Q: What does r2SCAN meta-GGA give for zirconium monosulfide [P4/nmm, tetragonal]?
A: The calculated density is 5.68 g/cm³, the signed distance to the hull of all other phases (positive above) is 197 meV atom⁻¹, the cohesive energy is 5.99 eV per atom and the N(EF) is 0.67 per eV per atom.

Q: What does r2SCAN meta-GGA give for HfSb2Sc2Zr [P-4m2, tetragonal]?
A: The calculated density is 7.25 g/cm³, the cohesive energy is 5.00 eV per atom and the N(EF) is 0.864 per eV per atom.

Task: estimate the HSE06 hybrid DFT result for neighborite (sodium magnesium trifluoride).
Answer: calculated energy gap 9.51 eV

Task: estimate the r2SCAN meta-GGA result for BaCaO4Si [P3m1, trigonal].
Answer: net spin moment 0.00 μB per atom

Task: estimate the r2SCAN+rVV10 result for β-zirconium diantimonide.
Answer: calculated density 7.72 g/cm³, signed distance to the hull of all other phases (positive above) -17 meV atom⁻¹, cohesive energy 4.52 eV per atom and N(EF) 0.18 per eV per atom

Task: estimate the r2SCAN meta-GGA result for AlLa3O [Pm-3m, cubic].
Answer: enthalpy of formation -1.46 eV per atom

Q: What does r2SCAN with spin-orbit coupling give for rock-salt BaO [Fm-3m]?
A: The valence-band-edge valley splitting calculated with r²SCAN is 0.000 meV.

Q: What does DFT (PBEsol) give for InNi2Zr2 [P4/mbm, tetragonal]?
A: The net spin moment is 0.00 μB per atom.

Q: What does r2SCAN meta-GGA give for 2H-CuAlO2 [P63/mmc] (remark: without LO-TO splitting)?
A: The highest-frequency Γ mode without LO–TO splitting is 862 cm^-1.
In the lab, CuAlO2 (rhombohedral delafossite, R-3m) shows a highest zone-centre phonon of 767.2 cm⁻¹ (Raman spectroscopy).

Task: estimate the r2SCAN+rVV10 result for Pd4RbS2 [Cmmm, orthorhombic].
Answer: largest principal value of the plasma frequency tensor 3.05 eV and plasma frequency anisotropy (ωp,max − ωp,min) 2.15 eV

Q: What does r2SCAN+rVV10 give for SrMn2Sb2 [P-3m1]?
A: The volume is 27.8 Å3/atom.

Task: estimate the r2SCAN meta-GGA result for Ag3CsO2 [P-3m1, trigonal].
Answer: calculated density 5.34 g/cm³ and cohesive energy 2.96 eV per atom

Task: estimate the r2SCAN meta-GGA result for AgLiSb2Sr2 [Pmmn, orthorhombic].
Answer: static dielectric constant ε0 20.5

Q: What does r2SCAN meta-GGA give for GeLi2 [P6/mmm, hexagonal]?
A: The enthalpy of formation is -0.34 eV per atom.

Q: What does r2SCAN meta-GGA give for B2Lu3N4 [Immm, orthorhombic]?
A: The volume is 11.1 Å3/atom.

Task: estimate the DD-r2SCANH with spin-orbit coupling result for CuRhO2 [P63/mmc].
Answer: difference between the lowest direct and fundamental band gaps (E_dir − Eg) in DD-r2SCANH 0.65 eV